Formula	Symmetry	System	measured	Method	Remark	Result
rhombohedral SiGe₄	R3m, No. 160	-	-	DFT (PBEsol)	-	formation energy 0.01 eV/atom
orthorhombic Ga₆NPSb₄	Pmm2, No. 25	-	-	DFT (PBEsol)	-	formation energy -0.08 eV/atom
NaMgAu2In2	P-3m1	-	-	DFT (PBEsol)	-	formation energy -0.34 eV/atom
tetragonal ZnCuAg₂	P4mm, No. 99	in the unit cell of Ir₂CuZn	-	HSE06 hybrid DFT	doubtful	mean Fermi velocity 12.41 10⁵ m/s
monoclinic Al₂Ga₂P₃Sb	C2, No. 5	-	-	SCAN	-	calculated band gap 1.36 eV
HInSe2	R3m	-	-	PBEsol+D3(BJ)	doubtful	mean electron effective mass 0.07 m_e
orthorhombic Rh₆Lu₂YCa₃	Cmmm, No. 65	-	-	HSE06 hybrid DFT	-	volume 19.5 Å³/atom
rhombohedral NiHfSi₄	R3̄m, No. 166	-	-	WC	doubtful: the average over energy may be far from the value at the Fermi level itself, and can even change the other way	density of states within about 0.2 eV of the Fermi level 0.343 states/eV per atom
trigonal Ta₃NaCs₂O₉	P3̄m1, No. 164	-	-	DFT (PBEsol)	-	mean electron effective mass 0.43 m_e
L12 Pt3Ag	Pm-3m	+2.4% biaxial strain in the (001) plane	-	vdW-DF3-opt2	-	density of states within about 0.2 eV of the Fermi level 0.931 states/eV per atom; mean Fermi velocity 4.122 10⁵ m/s; mean in-plane stress, positive in tension 3.485 GPa
K4CdAs2	R-3m	at 2 GPa	K4CdAs2 (R-3m) at ambient pressure: volume = 38.42 Å³/atom (diffraction)	DFT (PBEsol)	-	volume 33.8 Å³/atom
monoclinic TaOBr₂I	C2/m, No. 12	-	-	r²SCAN+D3(BJ)	-	hole mass (harmonic mean over directions) 1.374 m_e; highest zone-centre vibration of the computed cell 413.4 cm⁻¹
orthorhombic PtPdCs₄H₄	Cmmm, No. 65	-	-	r2SCAN meta-GGA	-	volume 26.7 Å³/atom
WMo	Fd-3m	-	-	r2SCAN meta-GGA	-	lattice constant a 6.321 Å; density 14.72 g/cm³; mean distance to the nearest neighbour 2.737 Å
rhombohedral ZnAgAu₂	R3̄m, No. 166	-	-	BLYP	-	resistivity times mean free path, ρλ (in the basal plane) 9.468 10⁻¹⁶ Ω m²; resistivity times mean free path, ρλ (along c) 9.358 10⁻¹⁶ Ω m²
Rb2VMnF6	Fm-3m	-	-	r2SCAN meta-GGA	-	lowest optical phonon at the zone centre (negative if imaginary) 96.48 cm⁻¹